HISS run on rhombohedral Ca3Ni7SiGe (R-3m), R-3m order with 0% unlike pairs finished: theoretical band gap = 0.00 eV
WC run on orthorhombic YSc2Pb4 (Immm) finished: theoretical band gap = 0.00 eV
HSE run on rhombohedral Ca4MgTe5 (R-3m), at 3 GPa finished: theoretical band gap = 2.14 eV
LAK run on K3NaAg2SbBi (Pm), Pm order with 48% unlike pairs (remark: doubtful: a label or description may not fit the structure that was computed) finished: theoretical band gap = 1.12 eV
DFT-LDA run on orthorhombic SrGe2Se3 (Immm), on the lattice of SrSn2Se3 finished: theoretical band gap = 1.03 eV
DFT-LDA run on Ga5Al3TeSe7 (P3m1) finished: theoretical band gap = 0.41 eV
DD-RSH-CAM run on orthorhombic indium(II) sulfide (InS) (Pnnm) finished: theoretical band gap = 2.57 eV [experiment: band gap = 1.9 eV (single crystal, 300 K, optical measurements)]
GGA-PBEsol run on Ga2Al2SbAs3 (P3m1) finished: theoretical band gap = 0.00 eV
B1WC run on trigonal In7GaSe4S4 (P3m1), +3% biaxial strain in the (0001) plane finished: theoretical band gap = 0.82 eV
HSE06+D3 run on trigonal Sn2PtS3Se3 (P3m1), -0.5% uniaxial strain along [1-100] finished: theoretical band gap = 0.99 eV
HISS+SOC run on rhombohedral BiInTe3 (R3m), on the lattice of BiAsTe3 finished: theoretical band gap = 0.00 eV
r2SCAN+rVV10+SOC run on orthorhombic Rh2NiCuAl4 (Amm2) finished: theoretical band gap = 0.00 eV
HSE run on tetragonal PtNi3 (I4/mmm) finished: theoretical band gap = 0.00 eV
HSE run on zircon-type ScVO4 (I41/amd), -1.5% biaxial strain in the (110) plane finished: theoretical band gap = 4.29 eV [experiment: unstrained ScVO4 (I41/amd): optical gap = 3.49 eV (77 K, lowest band of the luminescence excitation spectrum)]
r²SCAN run on tetragonal Ba3Tb2O5Cl2 (I4/mmm), +1.2% biaxial strain in the (110) plane finished: theoretical band gap = 1.03 eV
HSE run on tetragonal CdBe2HgSe4 (I-42m) finished: theoretical band gap = 1.99 eV